Computed values

[PW91] In3Al5GaN9 (space group P3, no. 143), far pair (remark: doubtful: it includes the strain energy of another functional's geometry): pair interaction energy E_int (negative values indicate attraction) = 0.010 eV
[r2SCAN meta-GGA] ordered PtSe1.75Te0.25, free-standing 2D crystal (remark: doubtful): electron affinity (EA) = 4.94 eV
[MACE-MPA-0 (machine-learned potential)] Mn3Co3Sn2 (space group Amm2): heat of formation = 0.05 eV/atom
[DFT (PBEsol)] Nb2CoCuSn2(11-20) slab (space group P3m1, no. 156), 8.7 Å film: near-Fermi-level density of states (DOS, window half-width ≈ 0.2 eV) = 0.790 states/eV per atom
[DFT-LDA] Ir2Co3 (space group Immm, no. 71): calculated Eg = 0.00 eV
[revPBE] zinc-blende CdTe (space group F-43m), (110) surface, 9.2 Å film: electron affinity (EA) = 3.44 eV [measured: CdTe (F-43m): electron affinity 4.28 eV (p-type)]
[DFT-LDA] ordered Sn0.5Si2Ge0.5C2 (space group Cm, no. 8) (remark: doubtful: it includes the strain energy of another functional's geometry): formation energy referenced to the Imm2 phases of SnSi4Ge5 and SnSi4C5 = 183.5 meV/atom
[PET-OMat-S (machine-learned potential)] alpha-NaS: atomic volume = 22.9 Å^3/atom [measured: NaS (R-3m): volume 26.23 Å³/atom (diffraction)]
[HSEsol] ordered Sn0.25Si0.75C (space group P-43m, no. 215), gallium incorporated on the silicon sublattice, 1 in 12: calculated largest energy gap near the Fermi level = 2.112 eV, calculated E_gap (HOMO-LUMO) = 0.000 eV
[DFT (PBEsol)] ScGe2GaTe5 (space group P3m1, no. 156): near-Fermi-level density of states (DOS, window half-width ≈ 0.4 eV) = 0.371 states/eV per atom
[r2SCAN meta-GGA] pyrite-type PtBi2, neutral vacancy on the platinum sublattice, 24-atom cell, Bi-rich (remark: doubtful: it includes the strain energy of another functional's geometry): formation enthalpy = 1.10 eV
[DFT-LDA] Pt2GeSi (space group Pmn21), (100) surface, 7.2 Å film: near-Fermi-level density of states (DOS, window half-width ≈ 0.2 eV) = 0.393 states/eV per atom
[r2SCAN meta-GGA] lautite (CuAsS), neutral interstitial copper, 24-atom cell, from the pure elements: formation enthalpy = 1.81 eV
[TPSS] TiTa3Al2C2 (space group P3m1, no. 156), neutral vacancy on the titanium sublattice, 32-atom cell: near-Fermi-level density of states (DOS, window half-width ≈ 0.4 eV) = 0.331 states/eV per atom
[PET-OMat-S (machine-learned potential)] Mo2GaC MAX phase (space group P63/mmc), neutral C vacancy, 32-atom cell, from the pure elements: formation enthalpy = 0.28 eV
[r2SCAN meta-GGA] Mg2SnZn3S3Se3(10-10) slab (space group P31m, no. 157), 18.1 Å film (remark: doubtful: it includes the strain energy of another functional's geometry): surface energy γ = 0.27 J m-2